First-principles data

At the HSE06 level, the (001) surface of Zr4Al (space group I4/m) (6.4 Å film) shows a calculated band gap of 0.0 eV.
At the HSEsol level, the (100) orthorhombic Cu₂Zn₃ surface (space group Fdd2, No. 43) (film thickness 4.3 Å) shows a calculated band gap of 0.0 eV.
At the r2SCAN level, the (100) surface of ZrTa2WC4 (space group I-4m2) (4.5 Å film) shows a calculated band gap of 0.0 eV.
According to HSE12s, half-Heusler LuPdBi has a calculated band gap of 0.0 eV.
According to HSE06, the (11-20) rhombohedral GeSi₃C surface (space group R-3m, No. 166) (film thickness 7.2 Å) has a calculated band gap of 0.0 eV.
At the HISS level, monoclinic Ni₄ZnAl (space group C2/m, No. 12) shows a calculated band gap of 0.0 eV.
At the HSE06@PBE level, the (11-20) surface of rhombohedral KO3I (space group R3m) (6.2 Å film) shows a calculated band gap of 4.8 eV. In experiments on bulk KO3I (P1), the optical gap is 4.02 eV (single crystal, 298 K, optical absorption edge).
According to HISS, CrPtNi6 (space group Fmmm) has a calculated band gap of 0.0 eV.
According to HSE06, the (11-20) trigonal In₂AlN₃ surface (space group P-3m1, No. 164) (film thickness 4.7 Å) has a calculated band gap of 0.0 eV.
At the HSE06 level, cubic Ni₆Ga₂N (space group Fm-3m, No. 225) shows a calculated band gap of 0.0 eV.
According to r2SCAN, orthorhombic In₃PAs₂ (space group Imm2, No. 44) has a calculated band gap of 0.4 eV. In the lab, In3PAs2 (alloy, F-43m) shows a band gap of 0.7 eV (0 K, transmission edge and photoluminescence).
According to HSE06, the (110) cubic ZrRhCuIn surface (space group F-43m, No. 216) (film thickness 11.3 Å) has a calculated band gap of 0.0 eV.
According to r2SCAN, orthorhombic CoNi₅ (space group Cmmm, No. 65) has a calculated band gap of 0.0 eV.
At the LDA level, the (100) tetragonal Ti₂VSi₂ surface (space group P4/mbm, No. 127) (film thickness 12.9 Å) shows a calculated band gap of 0.0 eV.
According to HISS, the (100) surface of Hg2ZnO3 (space group Cmc21) (15.8 Å film) has a calculated band gap of 1.4 eV.
At the HSE06 level, a (100)-oriented slab of CaRuSn (thickness ≈ 9 Å, indices referred to the ordered cell, Cd substituted for the outermost Ca) shows a calculated band gap of 0.0 eV.